First-principles data

AlB5N4P2 [P3m1] by r2SCAN+rVV10 → a 2.865 Å, c-axis length 20.46 Å, volumetric mass density 2.273 g/cc, nearest-neighbor distance averaged over all atoms 1.673 Å
PdPbBi intermetallic [I4mm] by PBE+D3(BJ) → a 3.363 Å, c-axis length 12.73 Å, volumetric mass density 12.06 g/cc, nearest-neighbor distance averaged over all atoms 2.948 Å, smallest first-neighbour distance of bismuth 2.919 Å, maximum distance from Bi to its first-shell neighbors 2.919 Å
AgAs2 (silver arsenide) [Pnnm] by GGA-PBE → a 3.849 Å, unit-cell parameter b 7.949 Å, c-axis length 4.526 Å, volumetric mass density 6.181 g/cc, nearest-neighbor distance averaged over all atoms 2.546 Å, d_min(Ag–any atom) 2.625 Å
Al2TaNbN4O2 [P1] by GGA-PBE → a 5.452 Å, unit-cell parameter b 5.833 Å, c-axis length 5.841 Å, volumetric mass density 4.170 g/cc, nearest-neighbor distance averaged over all atoms 1.837 Å, smallest first-neighbour distance of nitrogen 1.868 Å
Al3As5Ga3N [Pmm2], biaxially strained by +0.8% in the (001) plane by GGA-PBE → a 3.964 Å, unit-cell parameter b 3.964 Å, c-axis length 16.40 Å, volumetric mass density 4.373 g/cc, nearest-neighbor distance averaged over all atoms 2.389 Å, smallest first-neighbour distance of gallium 2.182 Å
In2GaAlN4 (indium gallium aluminum nitride) [Pc], biaxially strained by -1.6% in the (001) plane by GGA-PBEsol → a 5.627 Å, unit-cell parameter b 6.578 Å, c-axis length 5.752 Å, volumetric mass density 6.271 g/cc, nearest-neighbor distance averaged over all atoms 1.957 Å, smallest first-neighbour distance of nitrogen 1.881 Å
CaCl2-type O2Pt, biaxially strained by -1.2% in the (001) plane by GGA-PBE → a 4.492 Å, unit-cell parameter b 4.540 Å, c-axis length 3.206 Å, volumetric mass density 11.53 g/cc, nearest-neighbor distance averaged over all atoms 2.015 Å, smallest first-neighbour distance of platinum 2.015 Å; vs lab value: O2Pt (Pnnm): a = 4.484, b = 4.539, c = 3.136 Å (experimental value quoted from Range et al. 1987, on the paper's own axes); unstrained O2Pt (phase not stated): density = 10200 kg/m³, or 10.2 g/cm³ (298 K)
Ti4V2Ag3O13 (titanium vanadium silver oxide) [C2/m] by PBE+U → a 15.02 Å, unit-cell parameter b 3.755 Å, c-axis length 9.630 Å, lattice angle β of the conventional cell 102.8 deg
ClLi4N [R-3m], biaxially strained by -1% in the (0001) plane by GGA-PBEsol → a 3.576 Å, c-axis length 19.71 Å, volumetric mass density 1.763 g/cc, nearest-neighbor distance averaged over all atoms 2.061 Å, smallest first-neighbour distance of chlorine 2.481 Å, maximum distance from Cl to its first-shell neighbors 2.481 Å; vs lab value: unstrained ClLi4N (R-3m): a = 3.662, c = 19.772 Å (powder)
BrNSn2, isolated sheet, uniaxial strain of +0.8% in the sheet plane, transverse to the shortest primitive vector by GGA-PBE → a 3.675 Å, unit-cell parameter b 4.780 Å, nearest-neighbor distance averaged over all atoms 2.386 Å, z_max − z_min of the atomic positions 8.616 Å, smallest first-neighbour distance of nitrogen 2.226 Å, maximum distance from N to its first-shell neighbors 2.291 Å
Cd3S3SeZn [P1] by GGA-PBEsol → a 4.065 Å, unit-cell parameter b 7.098 Å, c-axis length 7.835 Å, volumetric mass density 4.971 g/cc, nearest-neighbor distance averaged over all atoms 2.442 Å
GaBNSb [Pmm2], at 1.5 GPa by rev-vdW-DF2 → a 2.681 Å, unit-cell parameter b 3.148 Å, c-axis length 7.720 Å, volumetric mass density 5.513 g/cc, nearest-neighbor distance averaged over all atoms 1.917 Å, smallest first-neighbour distance of antimony 2.528 Å
hexagonal Co2Ge [P63/mmc], at 4 GPa by GGA-PBE → a 3.977 Å, c-axis length 4.968 Å, volumetric mass density 9.294 g/cc, nearest-neighbor distance averaged over all atoms 2.359 Å, smallest first-neighbour distance of cobalt 2.296 Å, maximum distance from Co to its first-shell neighbors 2.611 Å; vs lab value: Co2Ge (NiAs type, P63/mmc) at ambient pressure: a = 3.93, c = 5 Å (composition may deviate from nominal); Co2Ge (hexagonal, P63/mmc) at ambient pressure: density = 8.91 g/cm³
BePbF4 (beryllium lead fluoride) [Pnma], at a pressure of 1 GPa by rev-vdW-DF2 → a 8.734 Å, unit-cell parameter b 5.389 Å, c-axis length 7.083 Å, volumetric mass density 5.822 g/cc, nearest-neighbor distance averaged over all atoms 1.689 Å, smallest first-neighbour distance of lead 2.348 Å; vs lab value: BePbF4 (Pnma): a = 8.435, b = 5.341, c = 6.875 Å (diffraction, on the paper's own axes)
HfTi2NiSi4 (hafnium titanium nickel silicide) [Pm], biaxially strained by -0.75% in the (100) plane by r²SCAN → a 4.945 Å, unit-cell parameter b 3.666 Å, c-axis length 6.736 Å, volumetric mass density 6.141 g/cc, nearest-neighbor distance averaged over all atoms 2.408 Å, smallest first-neighbour distance of titanium 2.598 Å
wurtzite CdSe [P6_3mc] by GGA-PBEsol → a 4.308 Å, c-axis length 7.031 Å, volumetric mass density 5.625 g/cc, nearest-neighbor distance averaged over all atoms 2.636 Å, smallest first-neighbour distance of selenium 2.636 Å, maximum distance from Se to its first-shell neighbors 2.641 Å; vs lab value: a = 4.3, c = 7.02 Å (hexagonal, single crystal), density = 5.6738 g/cm³ (cadmoselite, X-ray density)
AlBN2 [P-4m2] by GGA-PBEsol → a 2.796 Å, c-axis length 4.126 Å, volumetric mass density 3.389 g/cc, nearest-neighbor distance averaged over all atoms 1.693 Å, smallest first-neighbour distance of aluminum 1.842 Å, maximum distance from Al to its first-shell neighbors 1.842 Å
Ag3In4 intermetallic [I4/mmm] by r²SCAN → a 3.356 Å, c-axis length 27.31 Å, volumetric mass density 8.452 g/cc, nearest-neighbor distance averaged over all atoms 3.007 Å
Zr3C2 [P63/mmc] by r²SCAN → a 3.325 Å, c-axis length 16.59 Å, volumetric mass density 6.224 g/cc, nearest-neighbor distance averaged over all atoms 2.275 Å
MnSe (manganese selenide) [P6_3/mmc], uniaxially strained by +0.5% along [0001] by GGA-PBEsol → a 3.674 Å, c-axis length 6.077 Å, volumetric mass density 6.262 g/cc, nearest-neighbor distance averaged over all atoms 2.609 Å, smallest first-neighbour distance of selenium 2.609 Å, maximum distance from Se to its first-shell neighbors 2.609 Å; vs lab value: unstrained MnSe (Fm-3m): density = 5.55 g/cm³ (288 K); unstrained MnSe (NiAs type, P63/mmc): a = 3.87, c = 6.3 Å (powder, 4.2 K, neutron diffraction)
Hf3N2O3 [Cmcm], -1.5% uniaxial strain along [100] by GGA-PBEsol → a 3.962 Å, unit-cell parameter b 10.54 Å, c-axis length 10.54 Å, volumetric mass density 9.228 g/cc, nearest-neighbor distance averaged over all atoms 2.075 Å, smallest first-neighbour distance of oxygen 2.063 Å
NbWMo2Se8 (niobium tungsten molybdenum selenide) [P3m1], at a pressure of 6 GPa by PBE+D3(BJ) → a 3.247 Å, c-axis length 24.16 Å, volumetric mass density 8.281 g/cc, nearest-neighbor distance averaged over all atoms 2.520 Å, smallest first-neighbour distance of selenium 2.508 Å, maximum distance from Se to its first-shell neighbors 2.546 Å
TaWMo2Se8 (tantalum tungsten molybdenum selenide) [Pmm2], biaxially strained by +2.25% in the (010) plane by r2SCAN+D3(BJ) → a 3.417 Å, unit-cell parameter b 12.81 Å, c-axis length 5.920 Å, volumetric mass density 7.615 g/cc, nearest-neighbor distance averaged over all atoms 2.553 Å, smallest first-neighbour distance of tungsten 2.547 Å
cubic perovskite F3RbZn [Pm-3m] by GGA-PBEsol → a 4.104 Å, volumetric mass density 4.992 g/cc, nearest-neighbor distance averaged over all atoms 2.222 Å; vs lab value: a = 4.122 Å
AlGaP2 (aluminum gallium phosphide) [P-4m2] by GGA-PBE → a 3.896 Å, c-axis length 5.502 Å, volumetric mass density 3.155 g/cc, nearest-neighbor distance averaged over all atoms 2.382 Å
Ba2LaSbO6 [R-3], +2% biaxial strain in the (0001) plane by GGA-PBE → a 6.309 Å, c-axis length 14.69 Å, volumetric mass density 6.209 g/cc, nearest-neighbor distance averaged over all atoms 2.235 Å, smallest first-neighbour distance of barium 2.827 Å, maximum distance from Ba to its first-shell neighbors 2.827 Å
GeO6Te2 [P2_1/c], uniaxially strained by +1% along [001] by GGA-PBEsol → a 5.247 Å, unit-cell parameter b 6.811 Å, c-axis length 9.003 Å, volumetric mass density 5.306 g/cc, nearest-neighbor distance averaged over all atoms 1.898 Å, smallest first-neighbour distance of germanium 1.892 Å
rock salt BiSc [Fm-3m] by GGA-PBEsol → a 5.941 Å, volumetric mass density 8.045 g/cc, nearest-neighbor distance averaged over all atoms 2.970 Å, smallest first-neighbour distance of bismuth 2.970 Å, maximum distance from Bi to its first-shell neighbors 2.970 Å; vs lab value: a = 5.95 Å (NaCl type)
HfTiO4 (hafnium titanium oxide) [Pmn2_1], biaxially strained by +2.25% in the (001) plane by GGA-PBEsol → a 3.970 Å, unit-cell parameter b 6.348 Å, c-axis length 8.894 Å, volumetric mass density 4.303 g/cc, nearest-neighbor distance averaged over all atoms 1.887 Å, smallest first-neighbour distance of titanium 1.792 Å; vs lab value: unstrained HfTiO4 (Pbcn): density = 7.21 g/cm³
Ba2SnTiO6 [P4/mmm] by GGA-PBEsol → a 4.061 Å, c-axis length 8.084 Å, volumetric mass density 6.690 g/cc, nearest-neighbor distance averaged over all atoms 2.162 Å
LuY2Ni3Sb3 (lutetium yttrium nickel antimonide) [P3m1], uniaxially strained by -1% along [11-20] by GGA-PBE → a 4.473 Å, c-axis length 11.00 Å, volumetric mass density 7.840 g/cc, nearest-neighbor distance averaged over all atoms 2.713 Å, smallest first-neighbour distance of antimony 2.685 Å, maximum distance from Sb to its first-shell neighbors 2.791 Å
delta-MoN [P6_3mc], biaxially strained by -0.5% in the (0001) plane by GGA-PBE → a 5.724 Å, c-axis length 5.677 Å, volumetric mass density 9.066 g/cc, nearest-neighbor distance averaged over all atoms 2.146 Å, smallest first-neighbour distance of nitrogen 2.130 Å, maximum distance from N to its first-shell neighbors 2.226 Å; vs lab value: unstrained MoN (hexagonal): density = 9.2 g/cm³ (298 K); unstrained MoN (hexagonal, P63mc): a = 5.725, c = 5.608 Å (superstructure cell with doubled axes)